ZrGeO4 (Cmmm) | PET-OMAD-S (machine-learned potential) (remark: without LO-TO splitting) | highest optical phonon frequency at Γ: 775 1/cm [experimental value: ZrGeO4 (I41/a): highest zone-centre phonon = 802 cm⁻¹ (powder, Raman spectroscopy)]
AgCd$_{2}$BO$_{4}$ (I$\bar{4}$2m) | HSE06 | calculated band gap E$_{g}$: 1.40 eV
TiV$_{2}$SiC$_{4}$ (Pmm2) | LDA | heat of formation: 0.09 eV/atom
K$_{2}$LiIrCl$_{6}$ (I4/m) | LDA (remark: doubtful) | directionally averaged hole effective mass (harmonic mean): 3.362 m_0
TiCu$_{2}$Al (P2/m) | PBEsol | cell volume per atom: 13.7 Å³/atom [experimental value: TiCu2Al (Fm-3m): volume = 13.66 Å³/atom (diffraction)]
AgGaSe2 (P3m1) | r²SCAN | cell volume per atom: 21.9 Å³/atom [experimental value: AgGaSe2 (I-42d): volume = 24.42 Å³/atom (diffraction)]
Ca$_{2}$SbF (Pmmn) | PBEsol (remark: doubtful) | isotropic average of the lattice thermal conductivity tensor at room temperature: 2.437 W m-1 K-1 | orientation-averaged phonon thermal conductivity at room temperature for isotopically pure material: 2.448 W m-1 K-1
WRh$_{3}$ (P6$_{3}$/mmc) | PBEsol | lowest zone-center optical phonon frequency (negative if imaginary): 110.9 1/cm